Simulation summary

Formula & Space group & Case & Method & Remark & E$_{form}$ [eV per atom] & experimental value \\
\hline
BaPtZn & #194 & - & optPBE-vdW & doubtful: it includes the strain energy of another functional's geometry & -0.76 & - \\
Mg3Y3Pd2Au & P-62m & - & DFT (PBEsol) & - & -0.67 & - \\
3R-WS2 & R3m & - & PET-MAD-S 1.6+D3(BJ) (machine-learned potential) & - & -1.01 & WS2 (P63/mmc): formation enthalpy -259.41 kJ/mol (298 K) \\
SrAl$_{2}$Ge$_{2}$O$_{8}$ & #147 & - & DFT (PBEsol) & - & -2.45 & - \\
Y$_{2}$Sc$_{2}$Ag$_{3}$Hg$_{5}$ & #1 & - & GAM & doubtful: it includes the strain energy of another functional's geometry & 0.09 & - \\
D024 ZrPd$_{3}$ & #194 & - & optB88-vdW & doubtful: it includes the strain energy of another functional's geometry & -0.82 & formation enthalpy -0.8747 eV/atom (powder, direct synthesis calorimetry) \\
Cs$_{2}$RbScF$_{6}$ & #225 & - & DFT-LDA & - & -3.53 & - \\
Ru$_{8}$Si$_{9}$Ge$_{3}$ & #5 & - & PET-MAD-S 1.6 (machine-learned potential) & doubtful: the cells may differ in a second way, such as a distortion that only some of them made, so their differences needn't come from the stated change & -0.51 & - \\
TaPt & #51 & - & PET-OMat-S (machine-learned potential) & - & -0.65 & - \\
La$_{5}$As$_{3}$PSb & #8 & - & DFT (PBEsol) & - & -1.47 & - \\
CaTaNO2 & Pmc21 & - & DFT (PBEsol) & - & -2.49 & - \\
Si$_{5}$Ge$_{4}$Sn & #5 & - & vdW-DF3-opt2 & doubtful: it includes the strain energy of another functional's geometry & 0.04 & - \\
K$_{3}$Na$_{2}$I$_{5}$ & #71 & - & HSE06 hybrid DFT & - & -1.59 & - \\
AgP$_{3}$O$_{8}$ & #12 & - & HSE06 hybrid DFT & - & -1.86 & - \\
VRhMn$_{2}$Se$_{8}$ & #2 & - & DFT-LDA & doubtful: it includes the strain energy of another functional's geometry & -0.44 & - \\
Cs$_{2}$SiF$_{2}$Br$_{2}$Cl$_{2}$ & #69 & - & MS2 & doubtful: it includes the strain energy of another functional's geometry & -2.05 & - \\
InGa$_{2}$TeSe$_{2}$ & #8 & - & PBEsol+D3(BJ) & doubtful: it includes the strain energy of another functional's geometry & -0.37 & - \\
Mo$_{2}$VS$_{3}$Se$_{3}$ & #8 & - & rev-vdW-DF2 & - & -0.85 & - \\
CoNiB & #43 & - & r2SCAN-L & doubtful: it includes the strain energy of another functional's geometry & -0.17 & - \\
Ca2Sb2O2Se3 & C2/m & - & SevenNet-l3i5 (machine-learned potential) & - & -1.48 & - \\
TiNbCN & P-6m2 & - & r2SCAN+SOC & - & -1.16 & - \\
Y$_{4}$Co$_{4}$InGa & #5 & - & DFT-LDA & doubtful: it includes the strain energy of another functional's geometry & -0.35 & - \\
LiCdI$_{3}$ & #12 & 2D sheet, 1 layer & rev-vdW-DF2 & - & -1.04 & - \\
MnSbTe & #156 & 2D sheet, 1 layer & HSE06 hybrid DFT & doubtful: it includes the strain energy of another functional's geometry & -0.01 & - \\